DFT results

Q: What does DFT-r2SCAN give for the titanium molybdenum nitride TiMoN in I4_1md, tetragonal?
A: The density of states within about 0.2 eV of the Fermi level is 0.678 states/eV per atom, the shear modulus (Hill average) is 103.4 GPa, the Young's modulus (Hill average) is 270.1 GPa, the elastic constant C11 is 434.2 GPa, the elastic constant C12 is 211.9 GPa and the elastic constant C13 is 152.7 GPa.

Task: estimate the DFT (LDA) result for the niobium aluminum nitride NbAlN2 in P3m1, trigonal.
Answer: density of states within about 0.2 eV of the Fermi level 0.448 states/eV per atom and mean Fermi velocity 3.026 10⁵ m/s

Q: What does PBEsol+SOC give for Zr3CN2 in P-3m1, trigonal?
A: The density of states within about 0.2 eV of the Fermi level is 0.296 states/eV per atom.

Q: What does DFT-PBE give for rock-salt zirconium mononitride in Fm-3m, cubic?
A: The density of states within about 0.2 eV of the Fermi level is 0.321 states/eV per atom and the mean Fermi velocity is 10.55 10⁵ m/s.

Q: What does DFT-PBEsol give for δ′-LiAl3 in Pm-3m, cubic?
A: The density of states within about 0.2 eV of the Fermi level is 0.321 states/eV per atom, the mean Fermi velocity is 11.58 10⁵ m/s, the shear modulus (Hill average) is 43.67 GPa, the Young's modulus (Hill average) is 107.7 GPa, the elastic constant C11 is 128.7 GPa and the elastic constant C12 is 36.34 GPa.

Experiment gives unstrained Zn (P63/mmc) a plasma energy of 10 eV.
Task: estimate the DFT-PBEsol result for hexagonal close-packed zinc metal (+3.6% uniaxial strain along [11-20]).
Answer: density of states within about 0.2 eV of the Fermi level 0.239 states/eV per atom, mean Fermi velocity 12.51 10⁵ m/s, Drude plasma energy (mean over directions) 9.524 eV and resistivity times mean free path, ρλ (mean over directions) 8.093 10⁻¹⁶ Ω m²

Task: estimate the r²SCAN+SOC result for β-brass (CuZn) in Pm-3m, cubic.
Answer: density of states within about 0.2 eV of the Fermi level 0.235 states/eV per atom and mean Fermi velocity 14.01 10⁵ m/s

Task: estimate the PW91 result for the sodium rhodium oxide NaRhO2 in R-3m, rhombohedral.
Answer: density of states within about 0.2 eV of the Fermi level 0.197 states/eV per atom and mean Fermi velocity 1.521 10⁵ m/s

Experiment gives LaH2 (Fm-3m) a plasma energy of 3.88 eV (film, ellipsometry).
Q: What does DFT-PBEsol give for cubic lanthanum dihydride (at 2.5 GPa)?
A: The density of states within about 0.2 eV of the Fermi level is 0.309 states/eV per atom, the mean Fermi velocity is 5.185 10⁵ m/s, the Drude plasma energy (mean over directions) is 4.036 eV and the resistivity times mean free path, ρλ (mean over directions) is 16.37 10⁻¹⁶ Ω m².

Q: What does DFT-r2SCAN give for the rhenium carbide ReC2 in P6_3/mmc, hexagonal (on the lattice of ReB2)?
A: The density of states within about 0.2 eV of the Fermi level is 0.574 states/eV per atom.

Task: estimate the SCAN result for TiTaCN in P4/mmm, tetragonal.
Answer: density of states within about 0.2 eV of the Fermi level 0.346 states/eV per atom and mean Fermi velocity 7.993 10⁵ m/s

Q: What does DFT-PBEsol give for nickel monoaluminide (NiAl) in P-6m2, hexagonal (on the lattice of TiAl)?
A: The density of states within about 0.2 eV of the Fermi level is 0.739 states/eV per atom, the mean Fermi velocity is 3.797 10⁵ m/s, the largest spin moment on one atom is 0.000 μB, the Drude plasma energy (mean over directions) is 4.815 eV, the Drude plasma energy (in the basal plane) is 3.988 eV and the Drude plasma energy (along c) is 6.144 eV.